Computed values

When Cr2Sr2OSe2F2 in I4/mmm, no. 139 is calculated with DFT (r2SCAN), the volume is 17.5 Å³/atom. We ran DFT (r2SCAN) on Ga4Rh5Sr2 in Fmmm, no. 69 and found that its volume is 18.9 Å³/atom. When Mn2Fe2IrPtAl2 in P-4m2 is calculated with DFT (r2SCAN), the volume is 13.6 Å³/atom. We ran DFT (r2SCAN) on Ba3Cu3Si2 in R-3m and found that its volume is 24.8 Å³/atom. We ran DFT (r2SCAN) on AuAg6Sb in P-1, no. 2 and found that its volume is 18.9 Å³/atom. We ran DFT (r2SCAN) on ScNi2Cu4 in I4/mmm and found that its volume is 12.6 Å³/atom. We ran r2SCAN+U on AmMn2Ca3O8 in P4mm, no. 99 and found that its volume is 12.1 Å³/atom. When CoSrO3 in R-3m, no. 166 is calculated with r2SCAN+U, the volume is 11.2 Å³/atom. As measured, CoSrO3 (Pm-3m) has a volume of 11.23 Å³/atom (diffraction). We ran DFT (r2SCAN) on ZrLiRbF6 in P-31c, no. 163 and found that its volume is 17.1 Å³/atom. When NpNa2F6 in C2, no. 5 is calculated with DFT (r2SCAN), the volume is 12.5 Å³/atom. We ran DFT (r2SCAN) on SnAg3Y2S6 in C2/m, no. 12 and found that its volume is 21.2 Å³/atom. When Hf2KTe4 in C2/m, no. 12 is calculated with r2SCAN+rVV10, the volume is 34.2 Å³/atom. When Cr5P3 in I4/mcm, no. 140 is calculated with DFT (r2SCAN), the volume is 12.1 Å³/atom. We ran DFT (r2SCAN) on ZnHgSrF6 in P-31c, no. 163 and found that its volume is 15.7 Å³/atom. We ran DFT (r2SCAN) on Zr2CN in C2/c, no. 15 and found that its volume is 12.6 Å³/atom. We ran DFT (r2SCAN) on Ca5Sr7 in Cmmm, no. 65 and found that its volume is 50.2 Å³/atom. We ran DFT (r2SCAN) on Zn7Pt4Ba3 in C2/m, no. 12 and found that its volume is 22.1 Å³/atom. When Ag2WO4 in Pnnm is calculated with DFT (r2SCAN), the volume is 13.5 Å³/atom. We ran DFT (r2SCAN) on Al2ZnAu4Cu in R-3m, no. 166 and found that its volume is 15.4 Å³/atom. When Zr(HPO4)2 in I41cd is calculated with DFT (r2SCAN), the volume is 13.3 Å³/atom. When Sr3O2Cl2 in C2/m, no. 12 is calculated with r2SCAN+rVV10, the volume is 24.2 Å³/atom. We ran r2SCAN+rVV10 on C6H6Br2Cl2CuN4 in P21/c and found that its volume is 13.0 Å³/atom. In experiments on C6H6Br2Cl2CuN4 (P21/c), the volume is 13.75 Å³/atom (295 K, diffraction). When GaHgAgBr4 in I-4, no. 82 is calculated with r2SCAN+rVV10, the volume is 29.1 Å³/atom. We ran DFT (r2SCAN) on Ti4C2SbP in P-6m2, no. 187 and found that its volume is 13.7 Å³/atom.